Simulation summary

## FrBrCl (C2/m), at 4 GPa
MS2 results
theoretical lowest direct bandgap: 2.630 eV

## zinc-blende MgSe (F-43m), -1.2% biaxial strain in the (111) plane
HSE06 hybrid DFT results
theoretical lowest direct bandgap: 3.663 eV
measured: unstrained MgSe (zinc blende, F-43m): band gap 4.05 eV (300 K)

## silica (SiO2) (No. 141), with the lattice vectors of GeO2
r2SCAN meta-GGA results
theoretical lowest direct bandgap: 4.832 eV
measured: unstrained SiO2 (P42/mnm): optical gap 8.75 eV (single crystal, 290 K, optical absorption threshold)

## ZnMgO2 (No. 166), +0.8% strain applied along the [0001] axis
PBEsol+U results
theoretical lowest direct bandgap: 2.824 eV
measured: ZnMgO2 (alloy, P63mc): band gap 4.5 eV (film)

## Al2OsTi (No. 216)
r2SCAN meta-GGA results
theoretical lowest direct bandgap: 0.514 eV

## MgSr2Sb2 (No. 36), -1.6% strain applied along the [001] axis
AM05 results
theoretical lowest direct bandgap: 0.930 eV

## SnSi2 (I-4m2), +1% biaxial strain in the (001) plane
evGW0@r2SCAN results
theoretical lowest direct bandgap: 0.743 eV

## 4H-silicon carbide, -1% (11-20) biaxial strain
DD-r2SCANH results
theoretical lowest direct bandgap: 4.694 eV
measured: unstrained SiC (cubic, F-43m): smallest direct gap 6.0 eV (300 K)

## Zn2Sn2S3Se (Cm)
DFT (PBEsol) results
theoretical lowest direct bandgap: 1.315 eV

## zircon-type hafnium silicate, -1% (110) biaxial strain
r2SCAN0 results
theoretical lowest direct bandgap: 8.912 eV
strain energy per atom: 2.507 meV per atom
⟨σ∥⟩ (tension positive): -3.796 GPa

## SnCdK2O4 (No. 82)
QSGW results
theoretical lowest direct bandgap: 4.885 eV

## wurtzite-kesterite copper zinc silicon sulfide
HSE06 hybrid DFT results
theoretical lowest direct bandgap: 3.051 eV
measured: Cu2ZnSiS4 (wurtz-stannite, Pmn21): smallest direct gap 3.39 eV (single crystal, E perpendicular to c, extrapolated to 0 K, piezoreflectance)

## HgMg3S4 (No. 65)
HSE06 hybrid DFT results
theoretical lowest direct bandgap: 1.153 eV

## β-mercuric iodide, under 0.5 GPa pressure
r2SCAN+D3(BJ) results
theoretical lowest direct bandgap: 2.245 eV
measured: HgI2 (tetragonal, P42/nmc) at ambient pressure: band gap 2.15 eV

## KMgAgTe2 (I-4m2)
HSE06 hybrid DFT results
theoretical lowest direct bandgap: 2.321 eV

## scheelite-type silver perrhenate
LAK results
theoretical lowest direct bandgap: 2.530 eV

## In2Bi2S5O (No. 1)
DD-PBE0 results
theoretical lowest direct bandgap: 2.314 eV

## GeS2 (P42/nmc)
DFT-LDA results
theoretical lowest direct bandgap: 1.084 eV

## Cd2Hg3STe4 (Cm)
HSE06 hybrid DFT results
theoretical lowest direct bandgap: 0.375 eV

## CaGeIn4O8 (No. 160)
HSE06 hybrid DFT results
theoretical lowest direct bandgap: 2.726 eV

## Hg3Cd2Te5 (No. 160)
HISS results
theoretical lowest direct bandgap: 0.741 eV
hole conductivity effective mass (directional harmonic mean): 0.124 mₑ

## PtPd2Cs2Se4 (No. 69), -1.5% (010) biaxial strain
PBE0 results
theoretical lowest direct bandgap: 2.711 eV

## rocksalt cadmium sulfide, +2% (001) biaxial strain
r2SCAN meta-GGA results
theoretical lowest direct bandgap: 2.103 eV
measured: unstrained CdS (wurtzite, P63mc): band gap 2.42 eV (at Γ)

## monoclinic HfO2 (P21/c), +1% uniaxial strain along [001]
HSE12 results
theoretical lowest direct bandgap: 6.233 eV
measured: unstrained HfO2 (monoclinic, P21/c): smallest direct gap 5.61 eV (powder, 300 K, diffuse reflectance)

## HgMg3Te4 (No. 6), with the lattice vectors of Cd3HgTe4
r2SCAN meta-GGA results
theoretical lowest direct bandgap: 1.409 eV

## CdBaAsH (No. 129)
DD-RSH-CAM results
theoretical lowest direct bandgap: 1.448 eV

## CuPS3 (No. 136), +1.2% strain applied along the [001] axis
r2SCAN+D4 results
theoretical lowest direct bandgap: 1.467 eV
measured: unstrained CuPS3 (P42/mnm): band gap 2.2 eV (298 K, UV-vis diffuse reflectance)

## AlGa2P2Sb (Cm), -1% biaxial strain in the (100) plane
TASK results
theoretical lowest direct bandgap: 1.522 eV

## zincblende cadmium selenide, -1.5% (111) biaxial strain
PBE0 results
theoretical lowest direct bandgap: 1.873 eV
measured: unstrained CdSe (sphalerite, F-43m): band gap 1.7 eV (300 K, direct)

## rutile tin dioxide
HSE06 hybrid DFT results
theoretical lowest direct bandgap: 2.861 eV
measured: band gap 3.5 eV (n-type electrode)

## BiAlZn2O6 (No. 146)
RS-DDH+SOC results
theoretical lowest direct bandgap: 2.980 eV

## MoNb2O8 (No. 1), +1.6% (001) biaxial strain
EV93 results
theoretical lowest direct bandgap: 2.737 eV